Crystal  Symmetry  System  Theory  Calculated electronic band gap [eV]  experimental value
rock-salt YSe  Fm-3m  (001) surface, 5.7 Å film  r2SCAN  0.00  bulk YSe (Fm-3m): band gap 0 eV (a metal, no gap)
Cl2O6P2Te  P-3  -  DD-PBE0  6.37  -
CuGeO3  P21/c  (010) surface, 10.1 Å film  HISS  4.19  bulk CuGeO3 (Pmma): optical gap 3.5 eV (roughly, at an unstated temperature, from the absorption edge)
intermetallic Y4RuNi3  P4/mmm  (110)-oriented surface, 11.8 Å film  PBEsol  0.00  -
ordered Ba2HgAs0.5P1.5  Cm  -  HSE06  0.83  -
sodium calcium bismuth hydride NaCa3Bi2H  Immm  (010)-oriented surface, 9.4 Å film  HISS+SOC  0.80  -
tungsten aluminum oxide WAlO4  Cmmm  (010)-oriented surface, 6.6 Å film  r2SCAN+rVV10  0.00  -
intermetallic MnAl5  P-62m  (10-10)-oriented surface, 4.0 Å film  r2SCAN+rVV10  0.00  -
Zr2O  P-3m1  -  HSE12  0.00  -
cesium zinc tin telluride Cs2ZnSnTe4  I-42m  -  OFR2  1.10  -
scandium zirconium titanium phosphide ScZrTi2P2  I4mm  (100)-oriented surface, 7.3 Å film  LDA  0.00  -
intermetallic Fe4ZnGa  C2/m  (010)-oriented surface, 8.1 Å film  optB88-vdW  0.00  -
intermetallic Ti8Ta4CoNi3  I4/mmm  -  r2SCAN  0.00  -
intermetallic Ta2Co3Au2  R-3m  (0001)-oriented surface, 19.9 Å film  HISS  0.00  -
GaAlNAs  P2221  -  HSEsol  0.00  -
intermetallic V2Ni3  Cmcm  (100)-oriented surface, 19.0 Å film  HSEsol  0.00  -
hafnium titanium nitride Hf2Ti2N  Cmmm  -  r2SCAN-L  0.00  -
barium magnesium silver germanide BaMgAgGe2  I-4m2  (100)-oriented surface, 9.0 Å film  HSE06  0.00  -
intermetallic Ti3MoPt  Cmcm  -  PBEsol  0.00  -
intermetallic MgVRu2  P4/mmm  -  r2SCAN+rVV10  0.00  -
potassium lithium arsenide KLi2As  Pmmn  (100)-oriented surface, 8.9 Å film  LDA  0.93  -
intermetallic Sc2Rh3Ga  P-3m1  (10-10)-oriented surface, 11.4 Å film  HSE06  0.00  -
intermetallic RuCoNi  Pmm2  (010)-oriented surface, 12.5 Å film  vdW-DF-cx  0.00  -
Au4Si  I-42m  (110) surface, 8.0 Å film  HSEsol  0.00  -
ordered Ba0.5Sr0.5Au2  P6/mmm  -  HSE06  0.00  -
calcium magnesium germanide CaMgGe  Pnma  -  HSEsol+SOC  0.23  -
Al2BGaN4  I-4  -  WC  3.06  -
ordered Fe2Ga0.5Al2.5  P4/mmm  (110)-oriented surface, 8.2 Å film  HSE06  0.00  -
AgZnTe2  I-42d  (110) surface, 8.8 Å film  PBEsol  0.00  -
scandium rhodium germanide Sc6Rh5Ge  Immm  -  HSE06  0.00  -
potassium sodium phosphide KNa2P  Pmmn  (100)-oriented surface, 19.6 Å film  HSE06  0.66  -
LaPdGe2Si  -  (100) film, about 11 Å thick (on the ordered crystal's own axes)  HSE06  0.00  -